First-principles data

PET-OMAD-S (machine-learned potential) run on CuAu-ordered Ga2AsP (P-4m2) finished: cell volume per atom = 21.4 A^3/atom
mBEEF run on boron phosphide (BP) (P63/mmc, no. 194), at 2 GPa finished: cell volume per atom = 9.8 A^3/atom; vs experiment: BP (F-43m) at ambient pressure: volume 11.68 Å³/atom (diffraction)
PET-OMAD-S (machine-learned potential) run on IrPtCuGa (F-43m) finished: cell volume per atom = 13.4 A^3/atom
GFN1-xTB (tight binding) run on Si3C (P63mc, no. 186) finished: cell volume per atom = 16.3 A^3/atom
DFT (PBEsol) run on Ir2BaSb2 (I4/mmm, no. 139) finished: cell volume per atom = 24.1 A^3/atom
PET-MAD-S 1.6+D3(BJ) (machine-learned potential) run on In2Ca2S5 (P-3m1, no. 164), -0.8% biaxial strain in the (0001) plane finished: cell volume per atom = 24.6 A^3/atom
DFT (PBEsol) run on Ni2SrK2S4 (C2/m, no. 12) finished: cell volume per atom = 23.7 A^3/atom
LAK run on InAuZr (F-43m, no. 216) finished: cell volume per atom = 23.7 A^3/atom
r2SCAN meta-GGA run on Mo2Co3Cu (R-3m) (remark: doubtful: the cells may be in different spin or electronic states, so their differences needn't come from the stated change) finished: cell volume per atom = 12.5 A^3/atom
vdW-DF-C09 run on germanium diselenide (GeSe2) (P42/mnm, no. 136) finished: cell volume per atom = 24.3 A^3/atom
SevenNet-0 (machine-learned potential) run on Bi2LaNaO6 (R3, no. 146) finished: cell volume per atom = 16.0 A^3/atom
r²SCANh run on Cs3Ta2NbO9 (Cmmm) finished: cell volume per atom = 13.8 A^3/atom